Computed values

orthorhombic In2GaSb2As [Imm2, orthorhombic] / DFT (r2SCAN) / Debye temperature from elastic constants: 231.5 K
Fe2Ni [Fd-3m] / DFT (LDA) / total magnetic moment per atom: 1.61 μ_B/atom
Cd7HgS8 [Cm], -1% biaxial strain in the (010) plane / DFT-PBEsol / mean atomic volume: 24.7 Å³ per atom
trigonal Au-In-Sn compound Au2In6Sn [P-3m1, trigonal], under biaxial strain of +2.4% in the (0001) plane / DFT (r2SCAN) (remark: doubtful) / first-shell Sn bond distance (max.): 3.306 Å
W4Mo3N7 [P-6m2], -2.4% biaxial strain in the (11-20) plane / DFT-PBEsol / mean atomic volume: 9.7 Å³ per atom
Sb2AsPSe8, 2D sheet / r2SCAN+D4 (remark: doubtful) / electron effective mass: 0.41 m_e
orthorhombic Na4Au2SbAs [Amm2, orthorhombic], under biaxial strain of +0.75% in the (100) plane / DFT-PBE / first-shell Au bond distance (max.): 2.975 Å / lattice strain perpendicular to the (100) planes: -0.594 %
Mn2BiBr [P3m1] / RPBE / maximum local spin moment: 4.282 Bohr magnetons
trigonal titanium platinum sulfide (TiPt2S6) [P-3m1, trigonal] / PBE+D3(BJ) / formation energy: -0.76 eV atom⁻¹
rhombohedral gold vanadium oxide (AuVO2) [R-3m, rhombohedral], alternating spin-up and spin-down (0001) planes / PBE+D3(BJ) / calculated VBM–CBM gap: 0.00 eV
Mg3Zn4O7 [R3m], R3m order with 43% unlike pairs / MACE-MPA-0 (machine-learned potential) / energy relative to the R3m ordering with 29% unlike pairs: -2.872 meV atom⁻¹
tetragonal Ta-Ag-Co compound TaAgCo2 [P4/mmm, tetragonal] / DFT-PBEsol (remark: doubtful) / density of states within about 0.2 eV of the Fermi energy: 0.153 states/eV per atom
tetragonal ordered Zr0.5Hf0.5O2 [P-4m2, tetragonal] / GW (G0W0@PBE) / calculated minimum direct band gap: 5.919 eV
rhombohedral silver tantalum niobium oxide (Ag2TaNbO6) [R-3, rhombohedral], uniaxial strain ε = +2% along [0001] / mBJ / calculated minimum direct band gap: 1.628 eV
cubic potassium tantalum bismuth oxide (K2TaBiO6) [Fm-3m, cubic] / PBE+U / mean atomic volume: 14.3 Å³ per atom
hexagonal tantalum nitride (Ta5N6) [P63/mcm, hexagonal] / DFT-PBEsol / lattice constant a: 5.171 Å / cell length c: 10.35 Å / theoretical density: 13.70 g/cm3 / average nearest-neighbor distance: 2.138 Å [lab value: a = 5.176, c = 10.353 Å (diffraction)]
AgCl [F-43m], +3% uniaxial strain along [110] / PET-OMAD-S (machine-learned potential) / strain energy E_s: 0.706 meV atom⁻¹ / uniaxial stress (+ tensile, − compressive): 0.339 GPa
tetragonal hafnium tungsten carbide (Hf2WC3) [I4/mmm, tetragonal] / DFT-PBE (remark: doubtful: it includes the strain energy of another functional's geometry) / formation energy: -0.58 eV atom⁻¹
half-Heusler HfPtGe / GW (G0W0@PBE) / calculated VBM–CBM gap: 1.42 eV
rhombohedral Cs2Cd2Br3Cl3 [R-3m, rhombohedral] / LAK / calculated VBM–CBM gap: 1.97 eV
rhombohedral scandium indium nitride (Sc6InN7) [R-3m, rhombohedral] / MACE-MPA-0 (machine-learned potential) / mean atomic volume: 11.7 Å³ per atom
tetragonal lanthanum copper sulfide (La2CuS4) [I4/mmm, tetragonal] / SevenNet-0 (machine-learned potential) / bulk elastic modulus: 87 GPa
monoclinic magnesium cadmium oxide (Mg5CdO6) [C2/m, monoclinic], under biaxial strain of -0.75% in the (001) plane / PET-MAD-S 1.6 (machine-learned potential) / strain energy E_s: 1.209 meV atom⁻¹ / half-trace of the in-plane stress tensor (compression negative): -2.673 GPa
hexagonal cobalt telluride (CoTe) [P63/mmc, hexagonal] / DFT-PBE / lowest zone-centre optic mode frequency (negative when imaginary): 97.46 cm^-1
half-Heusler TiPtGe [F-43m, cubic], +1% biaxial (111) strain at constant perpendicular cell length / hybrid DFT (HSE06) / calculated VBM–CBM gap: 1.56 eV
monoclinic titanium tantalum vanadium carbide (Ti6TaVC4) [Cm, monoclinic] / SevenNet-0 (machine-learned potential) / formation energy: -0.67 eV atom⁻¹
tetragonal iron boride (Fe2B) [I4/mcm, tetragonal] / PET-OMat-S (machine-learned potential) / mean atomic volume: 9.0 Å³ per atom [lab value: volume = 9.24 Å³/atom (diffraction)]
beta-Si3N4, applied [11-20]–[1-100] shear of +3% / DFT-PBEsol / average nearest-neighbor distance: 1.736 Å / minimum first-shell coordination distance d_min of Si: 1.730 Å / first-shell Si bond distance (max.): 1.748 Å
hcp Ir [P63/mmc], -1% biaxial strain in the (0001) plane / GFN1-xTB (tight binding) / lowest zone-centre optic mode frequency (negative when imaginary): 64.65 cm^-1
orthorhombic hafnium tungsten oxide (HfWO5) [Pmc21, orthorhombic] / revTPSS (remark: doubtful: it includes the strain energy of another functional's geometry) / formation energy: -2.35 eV atom⁻¹
monoclinic cadmium manganese zinc selenide (CdMn2ZnSe4) [Pm, monoclinic], +3% biaxial (100) strain at constant perpendicular cell length / DFT-PBE / calculated VBM–CBM gap: 0.74 eV
monoclinic rubidium iron titanium oxide (Rb3FeTi7O17) [Cm, monoclinic] / PBE+U / lattice constant a: 16.19 Å / length of lattice vector b: 3.862 Å / cell length c: 12.18 Å / ∠(a, c) of the conventional cell: 96.70 °